With HSEsol, we obtain for Li2AuSb in F-43m an enthalpy of formation of -0.6 eV/atom. Calculations on NiSeTa₃ in P4/nmm, No. 129 with r2SCAN+rVV10 yield a current spin polarization P (majority minus minority) of 0.0 %. With r2SCAN+rVV10, we obtain for (C2H3N)2(Br2) in C2/m a calculated minimum direct energy gap of 2.96 eV. With DFT (r2SCAN), we obtain for SrB2S4 in R-3 a cell volume per atom of 23 Å3/atom. When it is measured, the volume is 21.93 Å³/atom (diffraction). Calculations on BaSb₃U in I4/mmm, No. 139 with DFT (PBE) yield a highest magnetic moment on any atom of 2.06 Bohr magnetons, a saturation magnetisation μ_0M_s of 0.00 T, an abs(P(E_F)) of 0.0 % and a magnetic energy difference ΔE = E_other − E_FM (lowest-energy other order) of -36 meV per magnetic atom. Calculations on Ba2BC2N2(CN) in R3m with DFT (r2SCAN) yield an enthalpy of formation of -0.5 eV/atom. With DFT (r2SCAN), we obtain for EuNa₂O₇Ta₂ in I4/mmm, No. 139 a cell volume per atom of 13 Å3/atom. With DFT (PBE), we obtain for CoO₄Os in I4̄, No. 82 a highest magnetic moment on any atom of 1.78 Bohr magnetons, a saturation magnetisation μ_0M_s of 0.10 T, an abs(P(E_F)) of 70 % and a magnetic energy difference ΔE = E_other − E_FM (lowest-energy other order) of 120 meV per magnetic atom. With DFT (r2SCAN), we obtain for CuGa₂Li₃Sc₂ in I4̄2d, No. 122 a net magnetization of 0.0 Bohr magnetons per atom. Calculations on CrHfO₆Ta in P312, No. 149 with DFT (PBE) yield a net magnetization of 0.0 Bohr magnetons per atom. Calculations on cubic perovskite potassium trifluoromagnesate with hybrid DFT (HSE06) yield a cell volume per atom of 13 Å3/atom. In the lab, KMgF3 (Pm-3m) shows a volume of 12.67 Å³/atom (diffraction). With hybrid DFT (HSE06), we obtain for KLiSe in Pnma, No. 62 an enthalpy of formation of -1.3 eV/atom. With G0W0 from r2SCAN, we obtain for Na(HF)₂F·H₂O in Cc, No. 9 (start: r²SCAN) a smallest direct quasiparticle gap from G0W0 on top of r2SCAN of 11.21 eV and a r2SCAN-based G0W0 direct–fundamental gap difference of 0.00 eV. Calculations on CaGd2O4 in Fd-3m with DFT (r2SCAN) yield a net magnetization of 0.0 Bohr magnetons per atom. With DFT (r2SCAN), we obtain for CaMgScF7 in Imma a cell volume per atom of 14 Å3/atom. With DFT (r2SCAN), we obtain for RbMn3TiO8 in Cm an enthalpy of formation of -2.3 eV/atom. Calculations on Au₂GaMn in I4/mmm, No. 139 with DFT (r2SCAN) yield a bulk modulus B of 117 GPa. With r2SCAN+U, we obtain for KFe3TiO7 in P312 a highest magnetic moment on any atom of 3.96 Bohr magnetons and a magnetic energy difference ΔE = E_other − E_FM (lowest-energy other order) of -238.6 meV per magnetic atom. With DFT (r2SCAN), we obtain for AuMn₃N in Pm3̄m, No. 221 (remark: the magnetic order is undecided) a net magnetization of 2.2 Bohr magnetons per atom. With DFT (r2SCAN), we obtain for InTh in Pbcm, No. 57 an enthalpy of formation of -0.4 eV/atom. With a test of r2SCAN's magnetic order (no splitting calculated), we obtain for barium nickel tetrafluoride in Cmc2₁, No. 36 a HSE06 mean altermagnetic band splitting of 0.000 eV. Calculations on P₂Re in Pnnm, No. 58 with DFT (PBE) yield a volumetric mass density of 8.93 g/cc, a decomposition energy ΔE_d (compound minus competing phases) of 74 meV per atom, an E_coh per atom of 5.25 eV/atom and a total density of states (TDOS) at E_F of 0.45 per eV per atom. In experiments on P2Re (cubic), the density is 8.83 g/cm³. Calculations on Ti2CuH2 in I4/mmm with rev-vdW-DF2 yield an enthalpy of formation of -0.3 eV/atom. With r2SCAN+rVV10, we obtain for Ca₂I₆InRb in P2₁/m, No. 11 a net magnetization of 0.0 Bohr magnetons per atom. With DFT (PBEsol), we obtain for CoRh in Pmma a volumetric mass density of 11.14 g/cc and a total density of states (TDOS) at E_F of 1.34 per eV per atom. With r2SCAN+D3, we obtain for ILaSe in R3̄m, No. 166 a calculated E_gap of 2.7 eV. Calculations on HfRu₉ in Pmma, No. 51 with DFT (r2SCAN) yield an enthalpy of formation of -0.1 eV/atom. With r2SCAN+rVV10, we obtain for Gd₂OS₂ in P2₁/c, No. 14 a cell volume per atom of 20 Å3/atom. As measured, it has a volume of 19.89 Å³/atom (293 K, diffraction). Calculations on K2SrP4O12 in I-4 with DFT (r2SCAN) yield a volumetric mass density of 2.84 g/cc, a decomposition energy ΔE_d (compound minus competing phases) of -13 meV per atom and an E_coh per atom of 5.29 eV/atom. Experimentally, it has a density of 2.838 g/cm³ (tetragonal, X-ray diffraction). Calculations on B₂BeCa₂O₆ in C2, No. 5 with r2SCAN+rVV10 yield a bulk modulus B of 84 GPa. With DFT (r2SCAN), we obtain for Cr₅CuS₈ in Cm, No. 8 a highest magnetic moment on any atom of 2.70 Bohr magnetons, a saturation magnetisation μ_0M_s of 0.00 T and a magnetic energy difference ΔE = E_other − E_FM (lowest-energy other order) of -14 meV per magnetic atom. Calculations on AsIrP in P2₁/c, No. 14 with DFT (r2SCAN) yield an exothermicity of the O₂ uptake reaction of 4.90 eV per molecule and a first-step gravimetric O₂ capacity of 10.1 %.